Calculated properties

Ta2OsHg [P4/nmm, #129] by r2SCAN => K_0 177 GPa
Rb2SnP2 [Ibam, #72] by r2SCAN => K_0 22 GPa
RbHf9N10 [P-3m1] by r2SCAN => K_0 218 GPa
Ir2PbSn3Ge2 [P2_1, #4] by r2SCAN => K_0 82 GPa
La12CoNi9Ir2Al12 [P31m, #157] by r²SCAN+rVV10 => K_0 84 GPa
Y17Zr20N40 [R-3m] by PBEsol => K_0 207 GPa
RbTi10O3N8 [R-3m, #166] by r²SCAN+rVV10 => K_0 244 GPa
PbCd7Cl12F6 [P312, #149] by r2SCAN => K_0 15 GPa
monoclinic GdNbO4 by r2SCAN => K_0 143 GPa [observed: bulk modulus = 164 GPa (powder, high-pressure X-ray diffraction)]
CsK2In2AlSe6 [I4cm] by r²SCAN+rVV10 => K_0 26 GPa
Mg2Zr2C [P-3m1] by r2SCAN => K_0 77 GPa
PdTe2 [P-3m1] by r²SCAN+D4 => K_0 61 GPa [observed: bulk modulus = 102 GPa (trigonal CdI2 type, high-pressure X-ray diffraction)]
RaCd2As2 [Pnma, #62] by r²SCAN+rVV10 => K_0 51 GPa
ErNiGe3 [Cmmm, #65] by r2SCAN => K_0 110 GPa
Co3NiSi4 [P1, #1] by r2SCAN => K_0 224 GPa
Sb2Te2S [R-3m, #166] by r²SCAN+D4 => K_0 29 GPa
Ni2Cu3Al3 [Pn-3m, #224] by r2SCAN => K_0 163 GPa
TiMoCoSi2 [Imm2, #44] by r2SCAN => K_0 212 GPa
TaPd6Al [P4/mmm, #123] by r2SCAN => K_0 202 GPa
CaYO2 [R-3m] by r2SCAN => K_0 92 GPa
CaY2Te4 [R-3m] by r²SCAN+rVV10 => K_0 29 GPa
Si39C41 [P1] by r2SCAN => K_0 230 GPa
Ge3SbAs2 [C2/m] by r²SCAN+rVV10 => K_0 31 GPa
Co3WN4 [I-42m, #121] by r2SCAN => K_0 131 GPa
Y4Sb3O [P4/nmm, #129] by r2SCAN => K_0 75 GPa
La6NiW2O13Cl5 [P-1, #2] by r²SCAN+rVV10 => K_0 103 GPa
SrTb3Sc2Mg2Ge4H3 [P4/nmm, #129] by r2SCAN => K_0 66 GPa
CsCu3Co4Ge2O12 [Amm2] by r²SCAN+U => K_0 95 GPa
Ge4SiS6 [Cc] by r²SCAN+rVV10 => K_0 19 GPa
Fe2O(PO4) [Pnma] by r²SCAN+U => K_0 139 GPa
MoO2 [I4/m, #87] by r2SCAN => K_0 147 GPa
Pd5PbAs [P4/mmm, #123] by r2SCAN => K_0 146 GPa